When Fe3Pt (Pm-3m) is measured, the volume is 14.49 Å³/atom (diffraction).
Task: estimate the r2SCAN result for L12 Fe3Pt.
Answer: volume 13.1 Å³ per atom

Task: estimate the HSE06 result for SrIrAl4Si2 (space group P4/mmm).
Answer: volume 18.4 Å³ per atom

Task: estimate the PET-OMat-S+D3(BJ) (machine-learned potential) result for ordered AlP0.2Sb0.8 (space group I-4).
Answer: volume 27.0 Å³ per atom

Q: What does HSE06 give for TiMo3Si2 (space group Fmm2)?
A: The volume is 14.4 Å³ per atom.